Computed values

At the PET-OMAD-S (machine-learned potential) level, Cu2HgGeSe2Te2 (#42) (-0.8% biaxial strain in the (010) plane) shows an atomic volume of 25 Å³ per atom.
According to HSE06+D3, SnCl3 (#12) has an atomic volume of 38 Å³ per atom.
According to rVV10, 1T-hafnium diselenide (#164) has an atomic volume of 26 Å³ per atom.
According to PBEsol, BaPtCu4 (#187) has an atomic volume of 17 Å³ per atom.
According to SevenNet-0 (machine-learned potential), Nb3Ru4Ag (I4/mmm) has an atomic volume of 16 Å³ per atom.
According to HSE06, Pb3SnSe4 (#166) has an atomic volume of 29 Å³ per atom.
According to r2SCAN+D3(BJ), Rh4Cu (#87) has an atomic volume of 13 Å³ per atom.
According to HSE06, A15 tungsten has an atomic volume of 16 Å³ per atom. When it is measured, the volume is 16.42 Å³/atom (diffraction).
According to optPBE-vdW, hexagonal Ni3Sn has an atomic volume of 13 Å³ per atom. When it is measured, the volume is 12.89 Å³/atom (diffraction).
At the HSE06 level, Ti4IrAg (#123) (at 4 GPa) shows an atomic volume of 16 Å³ per atom.
At the r²SCAN level, In4AlGaN6 (#6) shows an atomic volume of 14 Å³ per atom.
According to LAK, LiNO2 (Amm2) has an atomic volume of 12 Å³ per atom.
According to r²SCAN, K2Li4BiSb (#25) has an atomic volume of 28 Å³ per atom.
At the GFN1-xTB (tight binding) level, Sn5Ge2Si3 (#44) shows an atomic volume of 28 Å³ per atom.
According to vdW-DF3-opt2, rock-salt indium monoselenide (#225) (+2.25% biaxial strain in the (001) plane) (remark: doubtful: the k-mesh, or the interpolation on it, may be too coarse) has an atomic volume of 26 Å³ per atom.
According to PET-OMat-S (machine-learned potential), W2Re (#65) has an atomic volume of 16 Å³ per atom.
At the r²SCAN level, HfAuIn (#216) shows an atomic volume of 22 Å³ per atom.
According to r²SCAN, γ-nickel(II) orthosilicate (-1.6% biaxial strain in the (110) plane) has an atomic volume of 9 Å³ per atom. When unstrained Ni2SiO4 (Fd-3m) is measured, the volume is 9.30 Å³/atom (293 K, diffraction).
At the r²SCAN level, GeSiC2 (#115) shows an atomic volume of 11 Å³ per atom.
According to PBEsol, KBaSb (#129) has an atomic volume of 47 Å³ per atom.
At the rigid-ion Morse (force field) level, STO (SrTiO3) (#167) (remark: doubtful) shows an atomic volume of 12 Å³ per atom. When SrTiO3 (Pm-3m) is measured, the volume is 11.91 Å³/atom (diffraction).
According to HSE03, Mo2CuAl (#123) has an atomic volume of 14 Å³ per atom.
According to LDA, ZrTeS4 (#10) has an atomic volume of 22 Å³ per atom.
At the HSE06 level, Ba3CaSbTe2Cl (Immm) shows an atomic volume of 40 Å³ per atom.